DFT results

Crystal & Symmetry & Case & Theory & Remark & Result & lab value \\
\hline
Cd$_{4}$Se$_{3}$Te & No. 156 & +2.4% biaxial strain in the (0001) plane & RPBE & - & calculated widest gap near the Fermi level 0.291 eV; calculated gap between filled and empty levels 0.291 eV & - \\
thallium arsenic selenide & No. 160 & neutral point defect Tl$_{i}$, 28-atom simulation cell, with respect to the elemental phases & DFT (LDA) & doubtful: it includes the strain energy of another functional's geometry & formation energy 0.27 eV & - \\
TiTaCo$_{6}$ & No. 123 & - & DFT-PBEsol & - & volume 11.2 Å³ per atom & - \\
GaAlNP & No. 156 & - & PET-OMat-S (machine-learned potential) & - & elastic constant C44 50.64 GPa; Poisson's ratio (Hill average) 0.276; Vickers hardness (empirical estimate) 8.316 GPa; longitudinal speed of sound in a polycrystal 6.876 km/s; transverse speed of sound in a polycrystal 3.825 km/s; elastic Debye temperature 507.3 K & - \\
AuCu3Sn4 & P-3m1 & Fe substituting for Cu (next to 1 Au, 1 Cu and 6 Sn), 1 in 12 & DFT-PBEsol & - & lattice constant a 4.149 Å; lattice constant c 10.28 Å; mean distance from the doped site to its 8 nearest neighbours 2.614 Å; change in volume per atom -0.747 % & - \\
KO$_{3}$Br (11$\bar{2}$0) & No. 160 & 6.0 Å thick layer & HSE06@PBE & - & ionization energy 7.93 eV & - \\
GaPO4 & C2221 & (110) surface, 14.5 Å film & DFT-PBE & - & calculated smallest direct gap 4.504 eV & bulk GaPO4 (P3121): band gap 7.1 eV \\
strontium diazenide & No. 139 & neutral point defect V$_{Sr}$, cell size N$_{atoms}$ = 24 & DFT-PBE & - & density of states within about 0.4 eV of the Fermi level 0.532 states/eV per atom & - \\
Si2SnC & P31m & - & PET-MAD-S 1.6 (machine-learned potential) & - & bulk modulus 112 GPa & - \\
LaY$_{2}$LuO$_{6}$ (11$\bar{2}$0) & No. 156 & 7.4 Å thick layer & DFT-PBEsol & - & mean distance to the nearest neighbour 2.179 Å; distance between the film's outermost nuclei 6.002 Å; shortest distance between two atoms 2.042 Å & - \\
PbSnSSe & No. 160 & neutral point defect S$_{Sn}$, 28-atom simulation cell, with respect to the elemental phases & DFT-PBEsol & - & formation energy 2.04 eV & - \\
CuPt-ordered Ga2PAs & R3m & (11-20) surface, 7.8 Å film & HSE06@PBE & - & calculated band gap 1.71 eV & bulk Ga2PAs (alloy, F-43m): band gap 2.0 eV (300 K) \\
NaLiTaNbO$_{6}$ & No. 146 & - & MS2 & doubtful: it includes the strain energy of another functional's geometry & formation energy -2.61 eV per atom & - \\
AgCu & P3m1 & - & EAM (force field) & without LO-TO splitting & highest zone-center phonon 243 cm⁻¹ & - \\
germanium-III (001) & - & 10.5-Å-thick slab passivated with hydrogen & DFT-r2SCAN & - & electron affinity 3.79 eV & - \\
wulfenite (lead molybdate) & - & (001) face, 12.3 Å thick layer & DFT-PBE & - & surface energy 0.21 J/m² & - \\
Mo2N & R-3m & (10-11) surface, 4.9 Å film & DFT (LDA) & - & density of states within about 0.2 eV of the Fermi level 0.690 states/eV per atom & - \\
Cs4PF & Pmn21 & (100) surface, 8.5 Å film & DFT-PBEsol & doubtful & work function 1.80 eV & - \\
Mo$_{4}$S$_{3}$Se$_{2}$Te$_{3}$ & No. 8 & neutral point defect V$_{Mo}$ (next to 2 S, 2 Se and 2 Te), cell size N$_{atoms}$ = 24 & rev-vdW-DF2 & - & calculated gap between filled and empty levels 0.042 eV & - \\
Ga$_{5}$N$_{2}$PSb$_{2}$ & No. 8 & - & SevenNet-l3i5 (machine-learned potential) & - & volume 19.3 Å³ per atom & - \\
NaCdSb & Pnma & (010) surface, 4.7 Å film & MACE-MPA-0 (machine-learned potential) & - & surface energy 0.41 J/m² & - \\
fluorite-type Al$_{2}$Cu (110) & - & 6.1 Å thick layer & PBEsol+D3 & doubtful & density of states within about 0.2 eV of the Fermi level 0.411 states/eV per atom & - \\
LaLuAl$_{2}$O$_{6}$ & No. 146 & - & DFT-PBE & doubtful & electron effective mass 5.77 electron masses & - \\
lead(II) oxide & No. 31 & 2D slab, number of layers: 1 & rev-vdW-DF2 & - & ionization energy 4.89 eV & - \\